{"formula": "CuHg2GaS4", "sg": "I-4", "xc": "DD-RSH-CAM", "theoretical DD-RSH-CAM band gap [eV]": 1.32}
{"formula": "Sr2NiWO6", "sg": "No. 87", "xc": "r2SCAN+U+rVV10", "ρ [g/cc]": 7.01, "signed distance to the hull of all other phases (positive above) [meV atom⁻¹]": -35, "experiment": "Sr2NiWO6 (tetragonal double perovskite, I4/m): density 6.97 g/cm³ (powder, nanostructure, 292 K, X-ray density, nanocrystalline, 49 nm crystallites, XRD Rietveld refinement)"}
{"formula": "pyrochlore Y2Cr2O7", "xc": "r2SCAN", "formation enthalpy [eV/atom]": -2.97}
{"formula": "NdGaO3", "sg": "Pnma", "xc": "r2SCAN", "volume [Å3/atom]": 11.6, "experiment": "volume 11.44 Å³/atom (diffraction)"}
{"formula": "CrB-type HfAl", "xc": "r2SCAN", "volume [Å3/atom]": 18.8}
{"formula": "Hg4TeSe2S", "sg": "I-42m", "case": "neutral Hg vacancy, Hg-rich", "xc": "r2SCAN+rVV10", "defect formation enthalpy ΔH_f [eV]": 1.47}
{"formula": "RbGe3As3(010) surface", "sg": "No. 62", "case": "atoms: as cut", "xc": "band alignment in G0W0 (on r2SCAN's bands)", "quasiparticle ionisation energy (IE) from G_0W_0 [eV]": 5.14, "electron affinity from one-shot GW [eV]": 3.78}
{"formula": "AlGeP", "sg": "No. 44", "xc": "HSE06", "theoretical minimum direct energy gap [eV]": 1.81}
{"formula": "LaPtSn2", "sg": "No. 71", "xc": "r2SCAN+rVV10", "formation enthalpy [eV/atom]": -0.97}
{"formula": "Sr23CuZr3NbO32", "sg": "Amm2", "case": "no spin", "xc": "r2SCAN", "theoretical bandgap [eV]": 2.26}
{"formula": "CsSCN(210) surface", "sg": "No. 62", "xc": "r2SCAN+rVV10", "surface energy per unit area [J m-2]": 0.23}
{"formula": "Pd2AgAu", "sg": "No. 160", "xc": "r2SCAN", "shear modulus of elasticity [GPa]": 45, "Young's modulus [GPa]": 122}
{"formula": "Sr2Zn3As2O2", "sg": "No. 139", "xc": "HSE06", "theoretical minimum direct energy gap [eV]": 1.55, "bandgap calculated with spin–orbit coupling (SOC) [eV]": 1.38}
{"formula": "NbTe4", "sg": "No. 124", "xc": "r2SCAN+rVV10", "area fraction of {001} facets in the Wulff shape [%]": 1}
{"formula": "LuInO3", "sg": "No. 73", "case": "point defect V_Lu^0, Lu-rich growth conditions", "xc": "r2SCAN", "defect formation enthalpy ΔH_f [eV]": 13.49}
{"formula": "Zr9O2N4(11-22) surface", "sg": "No. 165", "xc": "r2SCAN", "work function [eV]": 3.49}
{"formula": "Li4TaNb3O12", "sg": "No. 146", "xc": "HSE06 (on a learned potential's structures, which DFT didn't relax again where its forces were small, with any size correction from that potential's own relaxations, and in HSE06's lattice)", "O vacancy migration barrier for 3D diffusion (HSE06) [eV]": 0.97}
{"formula": "Ti3NbAl2C2", "sg": "No. 156", "xc": "LDA", "shear modulus of elasticity [GPa]": 125, "Young's modulus [GPa]": 300}
{"formula": "Mg2Nb2O7(10-1) surface", "sg": "No. 14", "xc": "r2SCAN", "energy of adsorption of NH3 at a metal or metalloid ion site [eV]": -1.32}
{"formula": "Na2MnSnO4", "sg": "P2/c", "xc": "r2SCAN+U", "highest magnetic moment on any atom [μ_B]": 4.24, "saturation magnetization [T]": 0.00, "magnetic energy difference ΔE = E_other − E_FM (lowest-energy other order) [meV per magnetic atom]": -15}
{"formula": "TmNi3Ga2", "sg": "P6/mmm", "case": "(11-20) surface, no spin", "xc": "r2SCAN", "surface energy per unit area [J m-2]": 1.77}
{"formula": "spinel CdIn2Se4", "sg": "No. 227", "xc": "r2SCAN+rVV10", "compression modulus [GPa]": 63}
{"formula": "SrSn3Se4", "sg": "No. 166", "xc": "r2SCAN", "formation enthalpy [eV/atom]": -0.87}
{"formula": "K3BiO4", "sg": "P2/c", "xc": "r2SCAN", "volume [Å3/atom]": 17.3, "experiment": "K3BiO4 (P-1): volume 18.71 Å³/atom (diffraction)"}